NiCu4In intermetallic (space group No. 191) | r2SCAN meta-GGA | calculated density: 9.191 g cm⁻³ | mean nearest-neighbour (NN) spacing: 2.460 Å | mean bond length at the Ni site for 14-fold coordination: 2.663 Å
magnetite (Fe3O4) (space group Fd-3m), +3% uniaxial strain along [001] | r2SCAN meta-GGA | calculated density: 5.060 g cm⁻³ | mean nearest-neighbour (NN) spacing: 1.964 Å | smallest first-neighbour distance of iron: 1.929 Å | distance from Fe to its farthest first-shell neighbor: 2.093 Å | mean transverse strain ε_trans: -1.107 % [experiment: unstrained Fe3O4 (inverse spinel, Fd-3m): density = 5.2 g/cm³]
CoPtAl2 intermetallic (space group No. 4) | r2SCAN meta-GGA | calculated density: 9.500 g cm⁻³ | mean nearest-neighbour (NN) spacing: 2.447 Å | lattice parameter a: 4.746 Å | lattice parameter b: 4.768 Å | c-axis lattice parameter: 4.757 Å | β angle of the conventional unit cell: 90.08 degrees
LaAu2Cd2 intermetallic (space group No. 139) | DFT (PBEsol) | calculated density: 11.08 g cm⁻³ | mean nearest-neighbour (NN) spacing: 2.862 Å | lattice parameter a: 4.167 Å | mean Cd-site bond distance (CN = 8): 2.890 Å
Ba2Y2LiAg3 (space group I4mm) | r2SCAN meta-GGA | calculated density: 5.612 g cm⁻³ | mean nearest-neighbour (NN) spacing: 3.189 Å | lattice parameter a: 5.418 Å | c-axis lattice parameter: 15.79 Å | mean bond length at the Ag site for 5-fold coordination: 3.096 Å | mean bond length at the Li site for 5-fold coordination: 3.177 Å
scandium nitride Sc2N (space group No. 164) | r2SCAN meta-GGA | calculated density: 3.551 g cm⁻³ | mean nearest-neighbour (NN) spacing: 2.225 Å | lattice parameter a: 3.226 Å | c-axis lattice parameter: 5.391 Å | mean N-site bond distance (CN = 6): 2.225 Å
Al3 N2 P1 (space group No. 156) | r2SCAN meta-GGA | calculated density: 2.917 g cm⁻³ | mean nearest-neighbour (NN) spacing: 1.965 Å | lattice parameter a: 3.316 Å | c-axis lattice parameter: 8.367 Å | mean N-site bond distance (CN = 4): 1.970 Å
molybdenum tantalum vanadium carbide MoTa2VC3 (space group No. 160) | r2SCAN meta-GGA | calculated density: 11.32 g cm⁻³ | mean nearest-neighbour (NN) spacing: 2.132 Å | lattice parameter a: 3.064 Å | c-axis lattice parameter: 29.48 Å | mean Mo-site bond distance (CN = 3): 2.086 Å
yttrium iron silicide YFeSi (space group No. 129) | r2SCAN meta-GGA | calculated density: 5.446 g cm⁻³ | mean nearest-neighbour (NN) spacing: 2.495 Å | lattice parameter a: 4.039 Å | c-axis lattice parameter: 6.462 Å | mean Fe-site bond distance (CN = 4): 2.316 Å [experiment: c = 6.8 Å (powder)]
Be2Cd3Te5 (space group I-4m2) | r2SCAN meta-GGA | calculated density: 5.531 g cm⁻³ | mean nearest-neighbour (NN) spacing: 2.635 Å | lattice parameter a: 4.328 Å | c-axis lattice parameter: 31.83 Å | mean Be-site bond distance (CN = 4): 2.523 Å
ordered AlP0.4As0.6 (space group No. 44) | r2SCAN meta-GGA | calculated density: 3.195 g cm⁻³ | mean nearest-neighbour (NN) spacing: 2.401 Å | lattice parameter a: 3.959 Å | lattice parameter b: 19.79 Å | c-axis lattice parameter: 5.594 Å | mean Al-site bond distance (CN = 4): 2.424 Å
calcium lithium arsenide CaLiAs (space group No. 139) | r2SCAN meta-GGA | calculated density: 3.087 g cm⁻³ | mean nearest-neighbour (NN) spacing: 2.879 Å | lattice parameter a: 4.141 Å | c-axis lattice parameter: 15.30 Å | mean As-site bond distance (CN = 9): 2.936 Å
Sr2AuAs (space group Fm-3m) | r2SCAN meta-GGA | calculated density: 6.724 g cm⁻³ | mean nearest-neighbour (NN) spacing: 3.298 Å | lattice parameter a: 7.616 Å | mean Sr-site bond distance (CN = 8): 3.298 Å
Ge1 Pd1 Si1 (space group No. 189) | r2SCAN meta-GGA | calculated density: 6.499 g cm⁻³ | mean nearest-neighbour (NN) spacing: 2.460 Å | lattice parameter a: 6.544 Å | c-axis lattice parameter: 4.281 Å | mean Si-site bond distance (CN = 11): 2.986 Å
ordered Sr0.5Ba0.5O (space group No. 141) | r2SCAN meta-GGA | calculated density: 5.531 g cm⁻³ | mean nearest-neighbour (NN) spacing: 2.590 Å | lattice parameter a: 5.362 Å | c-axis lattice parameter: 10.73 Å | mean Ba-site bond distance (CN = 6): 2.725 Å
Al3Zr intermetallic (space group No. 123) | r2SCAN meta-GGA | calculated density: 4.035 g cm⁻³ | mean nearest-neighbour (NN) spacing: 2.887 Å | lattice parameter a: 2.887 Å | c-axis lattice parameter: 8.499 Å | mean Al-site bond distance (CN = 12): 2.914 Å [experiment: Al3Zr (tetragonal, I4/mmm): density = 4.1 g/cm³]